DFT results

Calculations on InSnTe2 (R-3m, No. 166) with anisotropic Eliashberg theory in PBEsol yield a superconducting temperature by anisotropic Eliashberg theory of 3.4 K.
With r²SCAN, we obtain for Sc3As2S (P-3m1, No. 164) a volume of 19.6 Å³/atom.
Calculations on LaTa7O19 (P-6c2) with r2SCANh yield a calculated least direct gap of 4.54 eV, a calculated band gap with spin-orbit coupling of 4.41 eV, a density of 8.45 g/cm³ and an energy above competing phases of -16 meV/atom.
With HSE06, we obtain for NaInS2 (I-42d, No. 122) a calculated least direct gap of 3.02 eV.
Calculations on CaTeO3 (P21) with HSE06 yield a calculated least direct gap of 4.42 eV.
Calculations on Pa3Ru7P4 (C2/m, No. 12) with r²SCAN yield a formation energy of -0.92 eV/atom.
With HSE06, we obtain for MgBeS2 (I-42d, No. 122) a calculated band gap of 4.16 eV.
With r²SCAN, we obtain for CaGaN (P4/nmm, No. 129) a net magnetic moment of 0.00 μB/atom.
Calculations on HoAlO3 (Pnma, No. 62) with r2SCAN+rVV10 yield a largest acousto-optic figure of merit for longitudinal sound of 0.11 10⁻¹⁵ s³/kg, a largest Brillouin figure n⁷p²/ρv of 9.3 10⁻⁹ m² s/kg, a change of the mean refractive index with pressure of 0.16 10⁻³ per GPa and a largest stress-optic coefficient of 1.78 per TPa.
With HSE06, we obtain for chalcopyrite AgAlSe2 (temperature: 300) a lattice thermal conductivity along c at 300 K by the Boltzmann equation in HSE06 of 1.02 W/(m K).
Calculations on Ce2BiN (P4/nmm, No. 129) with r²SCAN yield a formation energy of -1.45 eV/atom.
With r2SCAN+rVV10, we obtain for Ba3HgTl (Cmcm) a density of 6.50 g/cm³, an energy above competing phases of 6 meV/atom, a cohesive energy of 2.44 eV/atom and a states at Fermi level of 0.64 per eV per atom.
With PBEsol, we obtain for LaIr2As2 (P4/nmm, No. 129) a bulk modulus of 169 GPa.
With r2SCAN+U, we obtain for GdMnO3 (Pnma, No. 62) a volume of 11.7 Å³/atom. In experiments on it, the volume is 11.59 Å³/atom (diffraction).
With r2SCAN, intrinsic part, bands filled at 300 K, we obtain for Ba3Nb4O12 (Im-3m) a spin Hall conductivity in r2SCAN with the spin along its own flow of 0 ħ/e S/cm and a spin Hall conductivity in r2SCAN of -38 ħ/e S/cm.
Calculations on α-CoV2O6 with r2SCAN+U, with HSE06's ε∞ yield a highest vibration at Γ, with the longitudinal shift of 987 cm⁻¹ and a static birefringence of 1.234.
Calculations on Ca3MgSi2O8 (Pmc21, No. 26) with r2SCAN+U yield a density of 3.06 g/cm³ and an energy above competing phases of 55 meV/atom. As measured, Ca3MgSi2O8 (merwinite, P21/c) has a density of 3.33 g/cm³.
With r²SCAN, we obtain for Sr4As2O (I4/mmm, No. 139) a bulk modulus of 51 GPa.
With r2SCAN+rVV10, we obtain for Zr3Zn3O (Fd-3m, No. 227) a shear modulus of 82 GPa and a Young's modulus of 204 GPa.
With HSE06, we obtain for KSmGeSe4 (P21, No. 4) (remark: 4f levels left out) a calculated band gap of 2.60 eV. In experiments on it, the band gap is 2.2 eV.
With r²SCAN, we obtain for the (71-1) surface of Zr5N2 (C2/c, No. 15) a work function of 3.18 eV.
With r²SCAN, we obtain for the (10-10) surface of AlTi3N2 MAX phase a work function of 3.65 eV.
Calculations on La5SiTe4 (I4/m, No. 87) with r2SCAN, for the best-conducting or the mean polarisation yield an energy of the lowest plasmon for the best-conducting or the mean polarisation of 1.26 eV.
Calculations on Sc12Ni5Sb (Immm, No. 71) with r²SCAN yield a shear modulus of 34 GPa and a Young's modulus of 88 GPa.